## EuSe₂ (space group I4/mcm)
BEEF-vdW results
lattice parameter a: 6.467 angstrom
cell length c: 7.848 angstrom
measured: a = 6.396, c = 7.859 Å (tetragonal, single crystal, 273 K, single-crystal X-ray diffraction)

## cubic Laves phase GdIr₂
rVV10 results
lattice parameter a: 7.679 angstrom
measured: a = 7.55 Å (C15 Cu2Mg type)